Simulation summary

Neutral $\mathrm{Va_{Ag}}$ in Sc$_6$CoAg$_2$ intermetallic (Amm2) (vs. pure elements, 27 atoms/cell) was studied in hybrid DFT (HSE06) (remark: doubtful: it includes the strain energy of another functional's geometry), where its energy of formation equals 1.18 eV.
In the lab, KGdTe2 (R-3m) shows a volume of 35.66 Å³/atom (diffraction). Within DFT (PBEsol), potassium gadolinium telluride (KGdTe$_2$) (R-3m) is found to have a volume of 34.9 Å³/atom.
The (010) surface plane of manganese titanium sulfide (Mn$_2$TiS$_4$) (Cm) (d$_{slab}$ = 8.0 Å) was studied in DFT (PBEsol) (remark: doubtful), where its D(E) averaged from about 0.2 eV below to about 0.2 eV above E$_F$ equals 0.655 states/eV per atom, its spin polarization P close to the Fermi level equals -8.65 % and its largest atomic spin magnetic moment equals 3.075 μB.
The (010) surface plane of NbCuSn intermetallic (Pnma) (d$_{slab}$ = 3.9 Å) was studied in HSEsol+SOC, where its computed bandgap equals 0.00 eV.
RuRh$_2$Pd intermetallic (P4/mmm) was studied in hybrid DFT (HSE06) (remark: doubtful: it includes the strain energy of another functional's geometry), where its E$_{form}$ equals 0.03 eV/atom.
$\mathrm{Cr_{Si}}$ in O$_2$Si (P6$_3$22) (1 out of 12) was studied in r2SCAN+rVV10, where its ΔE$_{sub}$ equals 3.89 eV.
The (110) surface of ScZrRuCo (F-43m) (4.5 Å film) was studied in DFT (r2SCAN), where its vacuum work function equals 3.85 eV.
A neutral Zn vacancy in Ir2Zn2B (P4/mbm) (40-atom cell) was studied in r2SCAN+SOC, where its D(E) averaged from about 0.4 eV below to about 0.4 eV above E$_F$ equals 0.332 states/eV per atom.
Experiment gives undoped AsGa (zincblende, F-43m) a band gap of 1.4 eV. $\mathrm{Ru_{Ga}}$ in WZ AsGa (1 out of 24) was studied in DFT (PBEsol), where its computed largest eigenvalue gap in the neighborhood of the Fermi level equals 0.600 eV and its computed HOMO-LUMO energy gap ΔE$_{HL}$ equals 0.000 eV.
ordered PdIn$_{0.5}$Ga$_{0.5}$ (P4/mmm) was studied in MVS, where its D(E) averaged from about 0.2 eV below to about 0.2 eV above E$_F$ equals 0.310 states/eV per atom and its average v$_F$ equals 9.649 10⁵ m/s.
A neutral Al-on-Cr antisite in CrCuAl2 (P4/mmm) (32-atom cell) was studied in hybrid DFT (HSE06), where its D(E) averaged from about 0.4 eV below to about 0.4 eV above E$_F$ equals 0.273 states/eV per atom, its spin polarization P close to the Fermi level equals 0.59 %, its M$_{tot}$ per cell equals 22.71 μB and its largest atomic spin magnetic moment equals 3.361 μB.
Neutral $\mathrm{Va_{Hf}}$ in ordered Hf$_{0.5}$Zr$_{0.5}$NbN$_2$ (P-6m2) (vs. pure elements, 32 atoms/cell) was studied in hybrid DFT (HSE06) (remark: doubtful: it includes the strain energy of another functional's geometry), where its energy of formation equals 1.75 eV.
the ordered Cd$_{0.6}$Hg$_{0.4}$S (100) surface (Imm2) (d$_{slab}$ = 8.3 Å) was studied in DFT (r2SCAN), where its mean NN distance equals 2.485 Å, its slab thickness between the outermost nuclei equals 6.739 Å and its closest atom–atom distance equals 2.472 Å.
Within DFT (r2SCAN), AgCuAu$_2$Sn$_2$ intermetallic (Immm) is found to have a volume of 19.2 Å³/atom.
Within DFT (PBEsol), ZrTiSn intermetallic (P4/nmm) is found to have an E$_{form}$ of -0.51 eV/atom.
Neutral $\mathrm{Si_{Sn}}$ (site 4 of 5) in ordered Sn$_{0.5}$Ge$_{0.4}$Si$_{0.1}$ (Cm) (simulation box of 30 atoms) was studied in DFT (PBEsol), where its D(E) averaged from about 0.4 eV below to about 0.4 eV above E$_F$ equals 0.100 states/eV per atom.
$\mathrm{As_{Se}}$ (site 1 of 5) in HfSSe (P1) (1 out of 10) was studied in rVV10, where its ΔE$_{sub}$ equals 2.01 eV.
Within GFN1-xTB (tight binding), ordered Al$_{0.25}$In$_{0.5}$Ga$_{0.25}$N (I-4) is found to have an elastic Debye temperature θ$_D$ of 363.3 K.
Within rev-vdW-DF2, the N$_2$PSnTi$_4$ (11-20) surface (P-6m2) (d$_{slab}$ = 7.8 Å) (remark: doubtful: it includes the strain energy of another functional's geometry) is found to have a surface energy per unit area of 1.92 J/m².
The (110) surface of Pd3CuIn2 (P4/mmm) (4.6 Å film) was studied in DFT (PBEsol), where its D(E) averaged from about 0.2 eV below to about 0.2 eV above E$_F$ equals 0.453 states/eV per atom.
Within rVV10, $\mathrm{Zn_{Ge}}$ in orthorhombic CuGeO$_3$ (Pmma) (1 out of 8) (remark: not the ground state) is found to have a M$_{tot}$ per cell of 6 μB and a largest atomic spin magnetic moment of 0.593 μB.
A neutral Pd-on-Zr antisite (13-fold site) in Zr4PdAg (P4/mmm) (24-atom cell) was studied in DFT (r2SCAN), where its average nearest-neighbor outward relaxation at the defect site equals -0.013 Å and its maximum host-atom displacement equals 0.194 Å.
Neutral $\mathrm{Va_{Ru}}$ in MgVRuCo intermetallic (F-43m) (vs. pure elements, 32 atoms/cell) was studied in DFT (r2SCAN), where its energy of formation equals 2.14 eV.
Ir substituting for Sn in pyrite-type SnO2 (Pa-3) (1 in 8) was studied in DFT (r2SCAN), where its ΔE$_{sub}$ equals 3.66 eV.
Within DFT (PBEsol), $\mathrm{P_{Si}}$ in As$_2$La$_4$SeSi (P2/m) (1 out of 4) (remark: doubtful: the average over energy may be far from the value at the Fermi level itself, and can even change the other way) is found to have a D(E) averaged from about 0.4 eV below to about 0.4 eV above E$_F$ of 0.286 states/eV per atom.
A neutral O interstitial in IrPd3 (I4/mmm) (32-atom cell, Ir-rich) was studied in DFT (PBEsol), where its energy of formation equals 1.32 eV.
Within DFT (PBEsol), ScTiIrCo (F-43m) is found to have a unit-cell parameter a of 6.166 Å.
Within rVV10, neutral $\mathrm{Va_{Se}}$ (site 4 of 8) in hafnium tantalum titanium selenide (HfTaTi$_2$Se$_8$) (Cm) (simulation box of 36 atoms) is found to have a D(E) averaged from about 0.4 eV below to about 0.4 eV above E$_F$ of 0.451 states/eV per atom.
Within DFT (PBEsol), $\mathrm{Ag_{Zn}}$ in MgZn$_2$Al$_2$ intermetallic (I4/mmm) (1 out of 10) is found to have a ΔE$_{sub}$ of -0.03 eV.
palladium gold tin antimonide (PdAu$_2$Sn$_2$Sb$_2$) (C2/m) was studied in PET-OMat-S (machine-learned potential), where its E$_{form}$ equals -0.24 eV/atom.
Within DFT (PBEsol), neutral $\mathrm{Mn_{As}}$ in rubidium manganese arsenide (RbMnAs) (P4/nmm) (simulation box of 24 atoms) (remark: doubtful: this method may have relaxed the cell to another structure than the given one) is found to have an average nearest-neighbor outward relaxation at the defect site of -0.088 Å and a maximum host-atom displacement of 0.136 Å.
Within r2SCAN+D3(BJ), $\mathrm{Ge_{Al}}$ (site 1 of 3) in ordered In$_{0.125}$Ga$_{0.5}$Al$_{0.375}$Se (P3m1) (1 out of 12) is found to have a unit-cell parameter a of 3.789 Å, a lattice parameter c of 32.62 Å, a mean dopant-site bond length (CN = 4) of 2.550 Å and a relative change in mean atomic volume of 0.342 %.